Calculations on BeGaAlSe4 in I-4, No. 82 with PBEsol yield a formation energy from the elements of -0.73 eV/atom.
With RPA@r²SCAN, we obtain for LiF2H in P63/mmc a formation energy from the elements of -2.41 eV/atom. In experiments on LiF2H (R-3m), the formation enthalpy is -938.05 kJ/mol, or -2.4306 eV/atom.
With SevenNet-l3i5 (machine-learned potential), we obtain for Cd3SeC3 in P-6m2, No. 187 a formation energy from the elements of 0.56 eV/atom.
Calculations on Na4GaCl5 in C2/m, No. 12 with WC (remark: doubtful: it includes the strain energy of another functional's geometry) yield a formation energy from the elements of -1.61 eV/atom.
With r2SCAN, we obtain for Ti5W in P-1, No. 2 a formation energy from the elements of 0.03 eV/atom.
Calculations on Sb4AlP4As in I-4m2, No. 119 with SCAN+rVV10 yield a formation energy from the elements of 0.23 eV/atom.
With HSE06, we obtain for NbWC in P4/nmm, No. 129 (remark: doubtful: it includes the strain energy of another functional's geometry) a formation energy from the elements of -0.42 eV/atom.
With PBEsol, we obtain for Mg2Ir3Zn3 in Amm2, No. 38 a formation energy from the elements of -0.23 eV/atom.
Calculations on Au3BiSe4 in C2/m, No. 12 with AM05 yield a formation energy from the elements of -0.08 eV/atom.
Calculations on ordered Al0.5Ga0.5P0.25As0.5Sb0.25 in P1, No. 1 with WC yield a formation energy from the elements of -0.32 eV/atom.
Calculations on AuCu in R-3m, No. 166 with WC (remark: doubtful: it includes the strain energy of another functional's geometry) yield a formation energy from the elements of 0.06 eV/atom. In the lab, AuCu (P4/mmm) shows a formation enthalpy of -18 kJ/mol, or -0.0932 eV per atom (at 320 K, by liquid tin solution calorimetry).
Calculations on fluorite-type SrCl2 with r2SCAN yield a formation energy from the elements of -2.84 eV/atom. Experiment gives it a formation enthalpy of -828 kJ/mol (standard enthalpy, from Born-Haber cycle data).